Formula & Space group & System & Theory & Remark & Result & observed \\
\hline
SnBiSbS$_{4}$ & - & nanosheet & DFT-PBE & - & mean distance to the nearest neighbour 2.791 Å; height between the outermost atoms 9.983 Å; lattice constant a 4.022 Å; mean distance from the S site to its first shell of neighbours 2.861 Å & - \\
wurtzite InP & - & (0001) plane strained biaxially by -2% & PBE+D3(BJ) & - & calculated band gap 0.72 eV & InP (P63mc): band gap = 1.42 eV (nanostructure, 300 K, photoluminescence) \\
rhombohedral NaCrO$_{2}$ & No. 166 & - & DFT-PBE & - & largest spin moment on one atom 2.428 μB & - \\
SnGeSe4 & P-3m1 & - & LDA (VWN) & doubtful & density of states within about 0.2 eV of the Fermi level 0.238 states/eV per atom & - \\
trigonal Nb$_{3}$CS$_{2}$ & No. 164 & - & MACE-MPA-0 (machine-learned potential) & - & bulk modulus 167 GPa & - \\
monoclinic CrMoN$_{2}$ & No. 8 & (100) plane strained biaxially by +1.2% & SevenNet-l3i5 (machine-learned potential) & - & energy relative to the unstrained cell 4.819 meV/atom; mean in-plane stress, positive in tension 6.957 GPa & - \\
rhombohedral TiSiC$_{2}$ & No. 160 & - & PET-OMat-S (machine-learned potential) & - & lowest optical phonon at the zone centre (negative if imaginary) 152.7 cm⁻¹ & - \\
hcp Tm & - & ε_[11$\bar{2}$0] = -1%, uniaxial & DFT-PBEsol & doubtful & energy relative to the unstrained cell -1.689 meV/atom & - \\
cubic MgS & No. 225 & in the MgSe lattice & DFT-PBE & - & shear modulus (Hill average) 29.08 GPa; Young's modulus (Hill average) 68.99 GPa; elastic constant C11 56.43 GPa; elastic constant C12 26.73 GPa; elastic constant C44 45.51 GPa & - \\
YF3 & P-3m1 & at 12 GPa & DFT-PBEsol & - & lowest optical phonon at the zone centre (negative if imaginary) 132.0 cm⁻¹ & - \\
orthorhombic TiSi$_{3}$O$_{8}$ & No. 65 & - & DFT-PBEsol & - & hole mass (harmonic mean over directions) 1.505 m_e & - \\
trigonal VWSSe$_{3}$ & No. 156 & in the TaWSSe$_{3}$ lattice & PBE+D3(BJ) & - & density of states within about 0.2 eV of the Fermi level 0.194 states/eV per atom; spin polarisation near the Fermi level -39.93 %; largest spin moment on one atom 0.898 μB & - \\
tetragonal Ge$_{3}$HfSn$_{2}$O$_{9}$ & No. 99 & in the Ge$_{3}$HfTi$_{2}$O$_{9}$ lattice & rVV10 & - & mean electron mass 0.44 m_e & - \\
hexagonal Na$_{3}$LiS$_{4}$ & No. 187 & ε = -3% along [0001], all other strain components zero & GW (G0W0 from PBE) & - & calculated band gap 2.93 eV & - \\
trigonal Al$_{3}$PAsSb & No. 156 & - & DFT-r2SCAN & - & volume 24.1 Å³/atom & - \\
hexagonal MgCo$_{6}$Ge$_{6}$ & No. 191 & - & DFT-PBEsol & - & lattice constant a 4.993 Å; lattice constant c 7.626 Å; density 8.206 g/cm³; mean distance to the nearest neighbour 2.417 Å; shortest distance from Ge to its first shell of neighbours 2.389 Å; longest distance from Ge to its first shell of neighbours 2.584 Å & a = 5.071, c = 7.745 Å (diffraction) \\
trigonal In$_{2}$AlAs$_{3}$ & No. 156 & - & DFT-PBEsol & - & calculated band gap 0.20 eV & - \\
TaNbO5 & Pm & +1.5% uniaxial strain along [001] & DFT (LDA) & - & calculated band gap 1.83 eV & - \\
monoclinic PtReS$_{4}$ & No. 10 & under 1 GPa & rev-vdW-DF2 & - & density of states within about 0.2 eV of the Fermi level 0.544 states/eV per atom & - \\
rhombohedral Li$_{2}$NbAsO$_{6}$ & No. 146 & - & HSE06@PBE & - & calculated band gap 4.86 eV & - \\
tetragonal LiCuH$_{2}$ & No. 122 & - & MACE-MPA-0 (machine-learned potential) & - & volume 8.7 Å³/atom & - \\
trigonal Au$_{2}$BiInO$_{4}$ & No. 164 & - & MACE-MPA-0 (machine-learned potential) & - & bulk modulus 92 GPa & - \\
LaZn5 & P6/mmm & -0.8% biaxial strain in the (0001) plane & DFT-PBEsol & - & strain normal to the (0001) plane 0.564 % & - \\
BaSrTi2O6 & Fm-3m & -0.5% uniaxial strain along [110] & PET-OMAD-S (machine-learned potential) & - & volume 12.1 Å³/atom & - \\